Within DFT (PBE), Ti2MgCaO6 (Imm2, no. 44) is found to have a theoretical band gap of 2.34 eV.
Zn2CuO3 (P3m1, no. 156) was studied in AM05, where its theoretical band gap equals 0.00 eV.
BaO (P4/nmm) (on the lattice of PbO) was studied in DFT (PBEsol), where its theoretical band gap equals 2.26 eV. Experiment gives unstrained BaO (Fm-3m) a band gap of 4.2 eV (single crystal).
Within BLYP, MoTa4C5 (R-3m, no. 166) (+0.75% equibiaxial strain in (10-10)) is found to have a theoretical band gap of 0.00 eV.
Within DFT-LDA, Cd2Sn2Se3Te (Pmmm, no. 47) (+0.75% equibiaxial strain in (001)) is found to have a theoretical band gap of 0.00 eV.
Within DFT (PBE), CoHfSi (F-43m, no. 216) (at p = 16 GPa) is found to have a theoretical band gap of 0.00 eV.
Ni2PBr (P3m1, no. 156) (fixed Ni2PCl cell) was studied in revTPSS, where its theoretical band gap equals 0.00 eV.
Within PBE0@PBE, Rb2K3Cl5 (C2/m) (+2% biaxial strain in the (001) plane, other dimensions held) is found to have a theoretical band gap of 7.04 eV.
Within hybrid DFT (HSE06), cubic germanium telluride (Fm-3m, no. 225) is found to have a theoretical band gap of 0.49 eV. Experiment gives GeTe (amorphous) an optical gap of 0.5 eV (300 K, photon energy where absorption coefficient is 100 cm-1, optical absorption).
Within PW91, In8Mn4La (I4/mmm, no. 139) is found to have a theoretical band gap of 0.00 eV.
Within HSE06@PBE, SnSi2O6 (C222) (+4.5% biaxial strain in the (001) plane) is found to have a theoretical band gap of 5.04 eV.
Within DFT (PBE), NiPtPd2Fe4 (C2/m, no. 12) is found to have a theoretical band gap of 0.00 eV.
xenotime-type scandium phosphate (+0.75% axial strain in the [110] direction) was studied in hybrid DFT (HSE06), where its theoretical band gap equals 6.77 eV. Experiment gives unstrained ScPO4 (I41/amd) an optical gap of 7.5 eV (powder, exciton peak in VUV luminescence excitation spectrum).
Na2FBr (Pmmn) (-2.4% biaxial strain in the (100) plane, other dimensions held) was studied in DFT (PBEsol), where its theoretical band gap equals 3.34 eV.
Within HSE06@PBE, Cd2Mg2SeTe3 (Cm, no. 8) (-0.8% axial strain in the [001] direction) is found to have a theoretical band gap of 1.99 eV.
wurtzite aluminum nitride (+1.6% axial strain in the [0001] direction) was studied in GW (G₀W₀@PBE), where its theoretical band gap equals 5.51 eV. As measured, unstrained AlN (2H, P63mc) has a band gap of 6.2 eV (300 K).
TaSi7C4Ge4 (P3m1, no. 156) was studied in DFT (PBEsol), where its theoretical band gap equals 0.00 eV.
NaCl-type lithium hydride was studied in GW (G₀W₀@PBE), where its theoretical band gap equals 4.84 eV.
barium copper sulfur fluoride (BaCuSF) (P4/nmm, no. 129) (fixed BaCuSeF cell) was studied in PBE0, where its theoretical band gap equals 3.42 eV. In experiments on unstrained BaCuSF (P4/nmm), the band gap is 3.2 eV (optical measurement).
Ru8La3B6 (Fmmm, no. 69) was studied in DFT (r2SCAN), where its theoretical band gap equals 0.00 eV. Measurements on it find a band gap of 0 eV (a metal, no gap).
HfPtS4 (P2/m) (-1.5% uniaxial strain along [001]) was studied in GW (G₀W₀@PBE) (remark: doubtful: the step to a band edge, which was taken from another method's bands, may not hold here), where its theoretical band gap equals 1.38 eV.
GeSi2 (C2/m, no. 12) was studied in HSEsol, where its theoretical band gap equals 1.00 eV.
Within DFT (r2SCAN), Fe3Ge (Pm-3m) (-1.5% uniaxial strain along [110]) is found to have a theoretical band gap of 0.00 eV.
Within PBE+D3(BJ), Hg3Sb (Pmmm) (at 4 GPa) is found to have a theoretical band gap of 0.00 eV.